Task: estimate the GW (G0W0@PBE) result for hexagonal diamond Si (#194).
Answer: computed Eg (direct) 1.640 eV
As measured, Si (phase not stated) has a smallest direct gap of 3.4 eV (4.2 K, at Γ point).

Task: estimate the PBE result for β-Sn3N4 (#176) (+1% uniaxial strain parallel to [0001]).
Answer: computed Eg (direct) 0.168 eV
In the lab, unstrained Sn3N4 (γ, spinel, Fd-3m) shows a band gap of 1.55 eV.

Task: estimate the HSE06@PBE result for LiNbS3 (#12).
Answer: computed Eg (direct) 1.448 eV

Q: What does WC give for HfSi5Ge6 (#8) (remark: doubtful: the gap is so narrow that the bands may be crossed or inverted)?
A: The computed Eg (direct) is 0.425 eV.

Task: estimate the HSE06@PBE result for Be2ZnF6 (#21) (under biaxial strain of +2.4% in the (001) plane, other dimensions fixed).
Answer: computed Eg (direct) 8.396 eV

Q: What does PBE give for NaMgAs (#129) (under biaxial strain of +2.4% in the (001) plane, other dimensions fixed)?
A: The computed Eg (direct) is 0.816 eV.

Q: What does PBE0@PBE give for MgCdSnGeO6 (#146)?
A: The computed Eg (direct) is 4.002 eV.

Task: estimate the HSE06@PBE result for zinc-blende GaP (#216).
Answer: computed Eg (direct) 2.803 eV
Experimentally, it has a smallest direct gap of 2.78 eV (E0 end point of the alloy series).

Q: What does AM05 give for Mg6SSe5 (#156)?
A: The computed Eg (direct) is 2.758 eV.

Task: estimate the HSE06@PBE result for ordered SnS1.5Se0.5 (#156) (under biaxial strain of +1.5% in the (0001) plane, other dimensions fixed).
Answer: computed Eg (direct) 1.676 eV

Q: What does PBE give for CsBa2AsCl2 (P-6m2) (+2.25% uniaxial strain along [11-20], other dimensions held)?
A: The computed Eg (direct) is 1.010 eV.

Q: What does HSE06 give for Sr2HfZrO6 (#87) (-0.8% isotropic strain within the (001) plane)?
A: The computed Eg (direct) is 5.573 eV.

Q: What does PBE0@PBE give for Al6P5As (#115) (at 2 GPa)?
A: The computed Eg (direct) is 2.802 eV.

Q: What does HSE06@PBE give for MgHgS2 (R3m) (-1.6% uniaxial strain along [11-20])?
A: The computed Eg (direct) is 1.743 eV.

Q: What does B3LYP give for ordered Sn0.25Ge0.75Se (#12)?
A: The computed Eg (direct) is 0.212 eV.

Task: estimate the LDA result for Ga5AlP6 (#157).
Answer: computed Eg (direct) 1.400 eV